* zirconium hafnium germanide ZrHfGe₂ [Pmmm]: DFT-PBE formation enthalpy -0.54 eV atom⁻¹
* BiSbSe₃, freestanding sheet, two layers, parallel, Se over a deeper Se: r2SCAN+D3(BJ) interlayer binding energy Eb of the two sheets 0.315 J m⁻²
* Sc2PBi [R-3m]: PET-OMat-S (machine-learned potential) compression modulus 74 GPa
* platinum diselenide, freestanding sheet, two layers, parallel, Se over a deeper Se: PBE+D3(BJ) electron affinity (EA) 4.59 eV
* tungsten disulfide, freestanding sheet, two layers, turned 180°, S over S: rev-vdW-DF2 IP 5.63 eV
* LiScSeS [P3m1], 4 + 4 superlattice: DFT-PBEsol mean atomic volume 22.0 Å3/atom
* Fe₂TeSeS₂ [Pm], 1 + 1 superlattice: MACE-MPA-0 (machine-learned potential) compression modulus 96 GPa
* Cd3ZnS2Te2 [Pm]: DFT-PBEsol (remark: doubtful: it includes the strain energy of another functional's geometry) formation enthalpy -0.48 eV atom⁻¹
* Y-Au-Sn compound YAuSn [P6₃mc]: DFT-PBE mean atomic volume 23.9 Å3/atom [measured: volume 22.87 Å³/atom (diffraction)]
* CdZnSSe [R3m]: PET-OMat-S (machine-learned potential) formation enthalpy -0.64 eV atom⁻¹
* tungsten ditelluride, freestanding sheet: rev-vdW-DF2 formation enthalpy 0.03 eV atom⁻¹
* Pb4TeSSe2 [P21/m], 2 + 2 superlattice: DFT-PBEsol S–neighbour distance averaged over the 6 closest atoms 2.983 Å, Te–neighbour distance averaged over the 6 closest atoms 3.175 Å
* VSe2 [P-3m1]: PBE+D3(BJ) (remark: not the ground state) formation enthalpy -0.69 eV atom⁻¹
* BiSbSeTe₂, freestanding sheet, two layers, turned 180°, Te over Sb: DFT (LDA) (remark: doubtful) IP 5.21 eV
* CsCl-type LiMg: DFT-r2SCAN formation enthalpy -0.05 eV atom⁻¹
* Cd₄S₂TeSe [P4̄m2], 1 + 1 superlattice: PET-MAD-S 1.6 (machine-learned potential) compression modulus 50 GPa